Zr4TiSe5 (C2/m) by BLYP -> density of states within about 0.2 eV of the Fermi level 0.554 states/eV per atom
trigonal Se (P3$_{1}$21, No. 152), uniaxial [11$\bar{2}$0] strain of +4.5%, laterally clamped by MACE-MPA-0+D3(BJ) (machine-learned potential) (remark: without LO-TO splitting) -> top optical phonon 213 cm-1; vs observed: unstrained Se (trigonal, P3121): highest zone-centre phonon = 237 cm⁻¹ (A1 Raman)
Ba$_{4}$Hf$_{3}$Se$_{10}$ (I4/mmm, No. 139) by PET-MAD-S 1.6 (machine-learned potential) -> shear modulus (Hill average) 27.50 GPa, Young's modulus (Hill average) 70.93 GPa, elastic constant C11 113.5 GPa, elastic constant C12 27.12 GPa, elastic constant C13 30.68 GPa, elastic constant C33 102.2 GPa
YGa3 (I4/mmm) by HSE06 hybrid DFT -> computed band gap 0.0 eV
Co$_{8}$NiAg (P3m1, No. 156), ε$_{biax}$ = +1% in the (11$\bar{2}$0) plane by SevenNet-0 (machine-learned potential) -> energy relative to the unstrained cell 1.884 meV/atom, mean in-plane stress, positive in tension 2.543 GPa
CuBSSe (Cc, No. 9), under 4 GPa by vdW-DF3-opt1 -> computed smallest direct gap 1.300 eV
BaRh$_{3}$Cd$_{2}$ (P6/mmm, No. 191) by HSE12+SOC -> density of states within about 0.2 eV of the Fermi level 0.446 states/eV per atom
Mg2HgSe2Te (Cmc21) by WC -> hole mass (harmonic mean over directions) 0.350 m_e
cubic TiS$_{2}$ by DFT (PBEsol) -> volume 19 Å³/atom; vs observed: TiS2 (C2/m): volume = 39.12 Å³/atom (diffraction)
AgAlSe$_{2}$ (P$\bar{4}$m2, No. 115), ε$_{biax}$ = -3% in the (001) plane by HSE06 hybrid DFT -> onset of strong absorption (10 per μm) 3.553 eV, reflectance at 589 nm 19.50 %, refractive index at 589 nm 2.580, extinction coefficient at 589 nm 0.063, refractive index at 193 nm 2.369, extinction coefficient at 193 nm 1.553; vs observed: unstrained AgAlSe2 (chalcopyrite, I-42d): refractive index = 2.47
TaPd2Au (I4/mmm) by DFT (PBEsol) -> bulk modulus 232 GPa
Al$_{2}$SeSCl$_{2}$ (Pm, No. 6) by LDA (VWN) -> computed band gap 3.3 eV
Ba$_{5}$BiPO$_{2}$ (Cm, No. 8) by SevenNet-0+D3(BJ) (machine-learned potential) -> bulk modulus 34 GPa
V4N (Pm-3m), +0.5% biaxial strain in the (110) plane by MVS -> density of states within about 0.2 eV of the Fermi level 1.141 states/eV per atom
PbAs$_{2}$O$_{6}$ (P$\bar{3}$1m, No. 162), lattice parameters set to PbV$_{2}$O$_{6}$ values by rMS-RPBEl -> computed smallest direct gap 2.682 eV
Sc$_{2}$PdAg (Fm$\bar{3}$m, No. 225) by HSE06 hybrid DFT -> density of states within about 0.2 eV of the Fermi level 0.538 states/eV per atom, mean Fermi velocity 7.280 10⁵ m/s
chalcopyrite CdSnAs$_{2}$, +2% [100] uniaxial strain by r2SCAN meta-GGA -> lattice constant c 11.94 Å, density 5.539 g/cm³, mean distance to the nearest neighbour 2.638 Å, shortest distance from Cd to its first shell of neighbours 2.667 Å, longest distance from Cd to its first shell of neighbours 2.667 Å, mean transverse strain -0.708 %; vs observed: unstrained CdSnAs2 (chalcopyrite, I-42d): a = 6.094, c = 11.918 Å (x-ray diffraction), density = 5.716 g/cm³ (X-ray)
orthorhombic Ba$_{2}$In$_{2}$O$_{5}$, (001) biaxial strain, ε$_{∥}$ = +1%, ε$_{⊥}$ = 0 by r2SCAN meta-GGA -> mean electron mass 0.26 m_e
BiPOS$_{2}$ (P4/nmm, No. 129) by r2SCAN+D3(BJ) -> volume 18 Å³/atom
Hf2FeIr2CoGa2 (P-4m2) by r2SCAN meta-GGA (remark: doubtful) -> energy of formation -0.6 eV/atom
polar orthorhombic HfO$_{2}$ (Pca2$_{1}$, No. 29), shear strain of +3.38% between the [010] and [001] directions by HSE06+BSE -> binding energy of the lowest direct exciton 0.599 eV, energy of the lowest bright exciton 5.735 eV, refractive index at 589 nm with excitons 2.247; vs observed: unstrained HfO2 (phase not stated): refractive index = 1.95 (infrared)
CoIrAl (F$\bar{4}$3m, No. 216), magnetic moments in a 120° spiral by DFT-LDA -> net moment 0.0 μB/atom
IrCu2Al4 (Cmmm) by BEEF-vdW -> density of states within about 0.2 eV of the Fermi level 0.254 states/eV per atom, shear modulus (Hill average) 82.18 GPa, Young's modulus (Hill average) 204.2 GPa, Poisson's ratio (Hill average) 0.242, longitudinal speed of sound in a polycrystal 5.936 km/s, transverse speed of sound in a polycrystal 3.462 km/s
FeCo$_{7}$ (P4/mmm, No. 123) by MEAM (force field) -> energy relative to the Fm-3m structure 1.59 meV/atom